LiSnNO (space group R3m, no. 160) by SevenNet-l3i5 (machine-learned potential) (remark: without LO-TO splitting) → highest Γ-point phonon frequency 578 cm⁻¹
HgHBr (space group P1), on the lattice of HgHI by PET-OMAD-S+D3(BJ) (machine-learned potential) (remark: without LO-TO splitting) → highest Γ-point phonon frequency 4074 cm⁻¹
PN2F5 (space group P1, no. 1) by vdW-DF2 (remark: without LO-TO splitting) → highest Γ-point phonon frequency 2206 cm⁻¹
Ba4O3 (space group P-43m), +3.6% biaxial strain in the (111) plane by r2SCAN (remark: without LO-TO splitting) → highest Γ-point phonon frequency 320 cm⁻¹
Na2SnMg2Te4 (space group C2/m, no. 12) by PBEsol (remark: without LO-TO splitting) → highest Γ-point phonon frequency 295 cm⁻¹
Pb3Ge4 (space group R-3m, no. 166) by PBEsol (remark: without LO-TO splitting) → highest Γ-point phonon frequency 235 cm⁻¹
CaSnO3 (space group Cmcm), +2% uniaxial strain along [100], other dimensions held by PBEsol (remark: without LO-TO splitting) → highest Γ-point phonon frequency 660 cm⁻¹
Ag2Cu2TiTe4 (space group I-42m, no. 121) by PBEsol (remark: without LO-TO splitting) → highest Γ-point phonon frequency 274 cm⁻¹
CuZn2Ga (space group P4/mmm, no. 123) by PET-MAD-S 1.6 (machine-learned potential) (remark: without LO-TO splitting) → highest Γ-point phonon frequency 236 cm⁻¹
Ti6Sc2O (space group P-3m1, no. 164) by r2SCAN (remark: without LO-TO splitting) → highest Γ-point phonon frequency 464 cm⁻¹
VMo (space group Fd-3m, no. 227) by LDA (remark: without LO-TO splitting) → highest Γ-point phonon frequency 303 cm⁻¹
ordered Mg0.25Hg0.75Se0.25Te0.75 (space group R3m, no. 160), (0001) biaxial strain, ε_∥ = +1.6%, ε_⊥ = 0 by r2SCAN (remark: without LO-TO splitting) → highest Γ-point phonon frequency 246 cm⁻¹
ordered ZnS0.25Se0.5Te0.25 (space group Amm2, no. 38) by PBEsol (remark: without LO-TO splitting) → highest Γ-point phonon frequency 282 cm⁻¹
Pb3SSe2 (space group P-3m1, no. 164) by r2SCAN (remark: without LO-TO splitting) → highest Γ-point phonon frequency 202 cm⁻¹
CuSiO3 (space group R-3, no. 148) by PET-OMat-S (machine-learned potential) (remark: without LO-TO splitting) → highest Γ-point phonon frequency 725 cm⁻¹
S (space group Cmcm) by vdW-DF3-opt1 (remark: without LO-TO splitting) → highest Γ-point phonon frequency 705 cm⁻¹ [measured: S (Fddd): highest zone-centre phonon 476.8 cm⁻¹ (vibrational spectroscopy below 20 K)]
Cs2HfBr2I4 (space group C2/m) by HSE06 (remark: without LO-TO splitting) → highest Γ-point phonon frequency 200 cm⁻¹
L12 Pt3Sn (space group Pm-3m, no. 221), -2% isotropic strain within the (001) plane by PBEsol (remark: without LO-TO splitting) → highest Γ-point phonon frequency 188 cm⁻¹
rock-salt TiC (space group Fm-3m, no. 225), uniaxial [111] strain of +2%, laterally clamped by HSE06 (remark: without LO-TO splitting) → highest Γ-point phonon frequency 516 cm⁻¹
Al4AsSb3 (space group P3m1) by BEEF-vdW (remark: without LO-TO splitting) → highest Γ-point phonon frequency 342 cm⁻¹
ordered LiZnP0.5Sb0.5 (space group R3m, no. 160) by SevenNet-0 (machine-learned potential) (remark: without LO-TO splitting) → highest Γ-point phonon frequency 332 cm⁻¹
HfTaF6 (space group Fm-3m, no. 225) by r2SCAN (remark: doubtful: a missing or small moment may come from starting with too little spin, or none; without LO-TO splitting) → highest Γ-point phonon frequency 518 cm⁻¹
ScNbRu4 (space group F-43m, no. 216), fixed ScNbCo4 cell by PET-OMat-S (machine-learned potential) (remark: without LO-TO splitting) → highest Γ-point phonon frequency 475 cm⁻¹
SrS2 (space group C2/c, no. 15) by r2SCAN (remark: without LO-TO splitting) → highest Γ-point phonon frequency 468 cm⁻¹ [measured: SrS2 (C2/c): highest zone-centre phonon 474 cm⁻¹ (nanostructure, Raman)]
CsRbS (space group F-43m, no. 216) by PBEsol (remark: without LO-TO splitting) → highest Γ-point phonon frequency 140 cm⁻¹
Al3B2P3As2 (space group R3m, no. 160), +1.5% isotropic strain within the (0001) plane by r2SCAN (remark: without LO-TO splitting) → highest Γ-point phonon frequency 743 cm⁻¹
In4SnSb (space group P4mm) by MACE-MPA-0 (machine-learned potential) (remark: without LO-TO splitting) → highest Γ-point phonon frequency 109 cm⁻¹
AlB2-type ScB2 (space group P6/mmm, no. 191) by HSE06 (remark: without LO-TO splitting) → highest Γ-point phonon frequency 826 cm⁻¹
GeBi2Te4 (space group R-3m, no. 166), +0.75% uniaxial deformation along [1-100] by GFN1-xTB (tight binding) (remark: without LO-TO splitting) → highest Γ-point phonon frequency 180 cm⁻¹ [measured: unstrained GeBi2Te4 (R-3m): highest zone-centre phonon 152 cm⁻¹ (single crystal, 300 K, Raman scattering)]
ordered Ba0.5Sr0.5PdGaSn2 (space group Amm2, no. 38) by PBEsol (remark: without LO-TO splitting) → highest Γ-point phonon frequency 211 cm⁻¹
Sn4S7Te (space group R3m) by r2SCAN (remark: without LO-TO splitting) → highest Γ-point phonon frequency 313 cm⁻¹
BiPO4 (space group Cmcm, no. 63), at a pressure of 6 GPa by PBEsol (remark: without LO-TO splitting) → highest Γ-point phonon frequency 1060 cm⁻¹ [measured: BiPO4 (P21/c) at ambient pressure: highest zone-centre phonon 1076 cm⁻¹ (FTIR of powder)]